| Formula | Symmetry | System | Theory | Remark | Result | measured |
|---|---|---|---|---|---|---|
| HgCdSTe | P3m1 | - | DFT (LDA) | - | formation energy -0.3 eV atom⁻¹ | - |
| rhombohedral BaTiO3 | R3m | - | DFT-PBE | - | lowest optical phonon frequency at Γ (imaginary shown as negative) 162.3 cm^-1 | - |
| orthorhombic TiO2 | C222_1 | - | DFT-r2SCAN | - | computed energy gap 3.8 eV | TiO2 (phase not stated): band gap = 3.03 eV (0 K) |
| rock-salt ScP | - | at 12 GPa | rSCAN | - | computed energy gap 0.0 eV | ScP (Fm-3m) at ambient pressure: band gap = 1.1 eV |
| orthorhombic CaTbMn2O6 | Pmn2_1 | - | PBE+U | 4f levels left out | computed E_g sampled on the k-grid (possibly larger than the full-zone gap, set to 0 when less than 0.1 eV) 0.00 eV | - |
| bcc Ni | - | - | r²SCAN+rVV10 | - | magnetization M 0.6 Bohr magnetons per atom | Ni (bcc, Im-3m): saturation moment per atom = 0.52 μB (film, grown on GaAs(100), thickness up to 3.5 nm) |
| rhombohedral HgZnSSe | R3m | - | DFT-PBEsol | - | lowest optical phonon frequency at Γ (imaginary shown as negative) 36.36 cm^-1 | - |
| trigonal In2AlP2As | P3m1 | -3% biaxial strain in the (0001) plane | DFT-r2SCAN | - | hole conductivity effective mass (directional harmonic mean) 0.217 m_e | - |
| WGeSi | Cm | - | DFT (LDA) | - | cell volume per atom 14 Å³ per atom | - |
| tetragonal IrPtAgAl | P4mm | - | DFT-PBE | doubtful | unit cell dimension c 7.529 angstrom | - |
| LiBO2 | I-42d | - | PBE+D3(BJ) | - | computed energy gap 7.3 eV | LiBO2 (P21/c): optical gap = 7.56 eV (vacuum-UV transmission cutoff) |
| trigonal SnGeSi2O8 | P3 | - | DFT-PBE | - | formation energy -2.1 eV atom⁻¹ | - |
| monoclinic ZrHfGe2Si2 | C2 | - | DFT-PBEsol | - | formation energy -0.6 eV atom⁻¹ | - |
| rhombohedral SrAl2ZrO6 | R32 | - | DFT-HSE06 | - | computed lowest direct band-gap energy E_dir 5.156 eV | - |
| Al2PAs | F-43m | - | PET-MAD-S 1.6 (machine-learned potential) | - | bulk modulus B 73 GPa | - |
| tetragonal ZrCo2H4 | I4_1/a | on the lattice of ZrV2H4 | DFT-PBE | - | magnetization M 0.4 Bohr magnetons per atom | - |
| K2PdCl4 | P4/mmm | +1.5% biaxial strain in the (001) plane | DFT-r2SCAN | - | lattice parameter a 7.168 angstrom; unit cell dimension c 4.042 angstrom; crystal density 2.610 g/cc; average nearest-neighbor distance 2.586 angstrom; shortest Pd–X distance (X in the first shell) 2.320 angstrom; largest Pd–ligand distance in the first coordination shell 2.320 angstrom | unstrained K2PdCl4 (P4/mmm): density = 2.67 g/cm³ (298 K); unstrained K2PdCl4 (tetragonal, P4/mmm): a = 7.054, c = 4.108 Å |
| orthorhombic InAlAsSb | Pmm2 | - | DFT-HSE06 | - | computed energy gap 0.5 eV | - |
| epsilon1-Cu3Ge | Pmmn | +2.4% shear strain between [001] and [100] | DFT-PBEsol | - | mean density of states in a window of roughly ±0.2 eV centred on E_F 0.274 states/eV per atom; E_strained − E_unstrained 1.249 meV/atom; shear stress component 1.304 GPa | - |
| tetragonal InBP2 | P-4m2 | +1% biaxial strain in the (001) plane | DFT-PBE | - | out-of-plane strain ε_⊥ for the (001) orientation -0.649 % | - |
| tetragonal VRu5Co4 | P4/mmm | - | PET-OMat-S (machine-learned potential) | without LO-TO splitting | maximum zone-center phonon frequency (no LO-TO splitting) 218 cm^-1 | - |
| tetragonal ZnSiBi2 | P4/mmm | - | DFT-r2SCAN | doubtful: it includes the strain energy of another functional's geometry | formation energy 0.5 eV atom⁻¹ | - |
| orthorhombic Hf3SiO8 | Immm | - | DFT-r2SCAN | doubtful | lattice parameter a 6.175 angstrom; b 6.563 angstrom; unit cell dimension c 6.627 angstrom; ⟨d⟩ from the Hf site to its 6 NNs 2.070 angstrom | - |
| TiMo3N4 | P-6m2 | +0.75% biaxial strain in the (0001) plane | DFT-PBE | - | cell volume per atom 10 Å³ per atom | - |
| β-Si3N4 | - | at 8 GPa | PET-MAD-S 1.6 (machine-learned potential) | without LO-TO splitting | maximum zone-center phonon frequency (no LO-TO splitting) 1088 cm^-1 | Si3N4 (beta, P63/m) at ambient pressure: highest zone-centre phonon = 1045 cm⁻¹ (ceramic, 300 K, micro-Raman) |
| trigonal PbHgI4 | P3m1 | - | PBE+D3(BJ) | doubtful | computed lowest direct band-gap energy E_dir 1.640 eV | - |
| trigonal TiSn2SiO8 | P3m1 | at 2 GPa | DFT-PBEsol | - | hole conductivity effective mass (directional harmonic mean) 3.080 m_e | - |
| monoclinic TiMo2NiSi4 | Pm | -2% uniaxial strain along [100] | DFT-PBE | - | cell volume per atom 14 Å³ per atom | - |
| cubic NbMnCoIn | F-43m | - | DFT (LDA) | - | density of states at the Fermi energy 0.236 states/eV per atom; average electron speed at the Fermi level 1.592 10⁵ m/s | - |
| monoclinic IrPtSi2 | P2_1/m | -0.75% biaxial strain in the (001) plane | DFT-PBE | - | cell volume per atom 15 Å³ per atom | - |
| hexagonal Na3Sb | P63/mmc | -1.2% biaxial strain in the (11-20) plane | DFT-PBEsol | - | cell volume per atom 28 Å³ per atom | unstrained Na3Sb (P63/mmc): volume = 29.48 Å³/atom (diffraction) |
| pseudocubic CdIn2Se4 | - | +1% biaxial strain in the (001) plane | DFT-r2SCAN | - | cell volume per atom 30 Å³ per atom | - |